{"formula": "N3Nb2Ta", "sg": "P2_1/m", "case": "+2% [001] uniaxial strain, lateral dimensions fixed", "xc": "r2SCAN", "avg. NN distance r_NN [Å]": 2.199, "shortest N nearest-neighbour distance [Å]": 2.175, "distance from N to its farthest first-shell neighbor [Å]": 2.326}
{"formula": "Ga2NP", "sg": "P-4m2", "xc": "PBE", "theoretical lowest direct band-gap energy E_dir [eV]": 0.426}
{"formula": "GeO4Si", "sg": "Pmn2_1", "case": "+1.6% biaxial strain parallel to (001)", "xc": "PBEsol", "hole effective mass (harmonic mean over directions) [m_0]": 1.333, "energy relative to the unstrained structure [meV atom⁻¹]": 6.458, "⟨σ_∥⟩ (tension positive) [GPa]": 7.551}
{"formula": "In3PAs2", "sg": "P3m1", "xc": "MACE-MPA-0 (machine-learned potential)", "Voigt–Reuss–Hill shear modulus [GPa]": 22.88, "polycrystalline Young's modulus (Hill) [GPa]": 60.64, "elastic stiffness constant C11 [GPa]": 95.05, "elastic stiffness constant C12 [GPa]": 42.33, "elastic stiffness constant C13 [GPa]": 35.80, "elastic stiffness constant C33 [GPa]": 102.2}
{"formula": "Co6InN2Sc", "sg": "P4/mmm", "xc": "PBE", "net magnetization [μB/atom]": 0.5}
{"formula": "cuprite copper(I) oxide", "case": "[001], [110] shear strain component = +6.75%", "experimental value": "unstrained Cu2O (Pn-3m): highest zone-centre phonon = 79 meV (Γ4- (Γ15-) mode)", "xc": "PBEsol", "remark": "without LO-TO splitting", "top zone-centre optical mode [cm-1]": 664}
{"formula": "Zr4Co7Ge6", "sg": "Im-3m", "xc": "PBEsol", "a [Å]": 7.781, "mass density [g/cm3]": 8.554, "avg. NN distance r_NN [Å]": 2.489, "shortest Co nearest-neighbour distance [Å]": 2.403, "distance from Co to its farthest first-shell neighbor [Å]": 2.479}
{"formula": "Bi4GeTe7", "sg": "P-3m1", "case": "[11-20], [1-100] shear strain component = +2.25%", "experimental value": "Bi4GeTe7 (P-3m1): electron mass = 0.27 m_e (conductivity mass, strongly degenerate n-type, reflectivity)", "xc": "rev-vdW-DF2", "CBM effective mass [m_0]": 0.11}
{"formula": "CuGe", "sg": "P6/mmm", "xc": "AM05", "mean atomic volume [Å³/atom]": 15}
{"formula": "ReSSe", "sg": "R3m", "xc": "PBE", "density of states at the Fermi energy [states/eV per atom]": 0.699, "average Fermi velocity [10⁵ m/s]": 3.738}
{"formula": "antimony sulfide (Sb2S3)", "sg": "Pnma", "case": "+1.5% uniaxial strain parallel to [010]", "experimental value": "unstrained Sb2S3 (Pnma): volume = 24.41 Å³/atom (diffraction)", "xc": "PBE+D3(BJ)", "mean atomic volume [Å³/atom]": 24}
{"formula": "GaN6Sc5", "sg": "P-3m1", "xc": "r2SCAN", "mean atomic volume [Å³/atom]": 11}
{"formula": "Mo3S8Ta", "sg": "P-6m2", "xc": "PBEsol+D3(BJ)-ATM", "DOS within ~0.4 eV of E_F [states/eV per atom]": 0.175}
{"formula": "Al4As3P", "sg": "Pmm2", "case": "+3% biaxial strain parallel to (001), zero out-of-plane strain", "xc": "GW (G0W0 from PBE)", "theoretical energy band gap [eV]": 1.9}
{"formula": "MgLa2O4", "sg": "I4/mmm", "case": "+1.6% uniaxial strain along [110]", "xc": "PBE+rVV10L", "remark": "doubtful", "hole effective mass (harmonic mean over directions) [m_0]": 1.764}
{"formula": "Bi5SbTe9", "case": "2D slab", "xc": "LDA", "electron affinity [eV]": 4.7}
{"formula": "Al2As3Ga", "sg": "P3m1", "xc": "PBEsol", "remark": "without LO-TO splitting", "top zone-centre optical mode [cm-1]": 369}
{"formula": "Co2HfSi", "sg": "P4/mmm", "case": "+1% [110] uniaxial strain, lateral dimensions fixed", "xc": "rev-vdW-DF2", "DOS within ~0.2 eV of E_F [states/eV per atom]": 0.708}
{"formula": "hafnium titanate (HfTiO4)", "sg": "P2_1", "case": "+1% uniaxial strain parallel to [100]", "xc": "PBEsol", "remark": "doubtful", "CBM effective mass [m_0]": 2.38}
{"formula": "AlCr4S8", "sg": "F-43m", "xc": "PBEsol", "mean atomic volume [Å³/atom]": 15}
{"formula": "Ga3PSb2", "sg": "P3m1", "case": "at 1.5 GPa", "xc": "PBEsol0", "remark": "doubtful: the step to a band edge, which was taken from another method's bands, may not hold here", "theoretical lowest direct band-gap energy E_dir [eV]": 0.270}
{"formula": "Rb2TaVO6", "sg": "C2/m", "xc": "r2SCAN", "net magnetization [μB/atom]": 0.0}
{"formula": "NbZr9", "sg": "P-6m2", "case": "at 10 GPa", "xc": "r2SCAN", "mean atomic volume [Å³/atom]": 21}
{"formula": "CdClS", "sg": "P2_1/m", "xc": "PBE+D3(BJ)", "remark": "without LO-TO splitting", "top zone-centre optical mode [cm-1]": 321}